DFT results

LDA gives Ag2Cu3Zn (P4/mmm) an average volume per atom of 13 A^3/atom. PET-OMAD-S (machine-learned potential) gives Al3Ga3InP7 (#160) an average volume per atom of 21 A^3/atom. r²SCAN predicts that chalcopyrite InCuS2 has an average volume per atom of 21 A^3/atom. In the lab, InCuS2 (I-42d) shows a volume of 21.22 Å³/atom (diffraction). PET-OMAD-S (machine-learned potential) gives HfO2 (P42/nmc) an average volume per atom of 11 A^3/atom. Experiment gives HfO2 (P21/c) a volume of 11.53 Å³/atom (diffraction). PET-MAD-S 1.6 (machine-learned potential) predicts that GaAgCs2F6 (#225) has an average volume per atom of 17 A^3/atom. SCAN gives V2WNbGe2 (#99) an average volume per atom of 15 A^3/atom. r2SCAN+D3(BJ)+SOC gives Mo2C (#58) an average volume per atom of 12 A^3/atom. PET-OMat-S (machine-learned potential) gives Al2Ga2YLa (#164) an average volume per atom of 23 A^3/atom. HSE predicts that PdLaSi (#109) (+0.75% uniaxial strain along [110]) has an average volume per atom of 22 A^3/atom. LAK predicts that MoNb2Zr (#123) has an average volume per atom of 20 A^3/atom. MS-B86bl gives TaTi2Ge (#225) an average volume per atom of 16 A^3/atom. r²SCAN predicts that half-Heusler PdZrGe (#216) has an average volume per atom of 19 A^3/atom.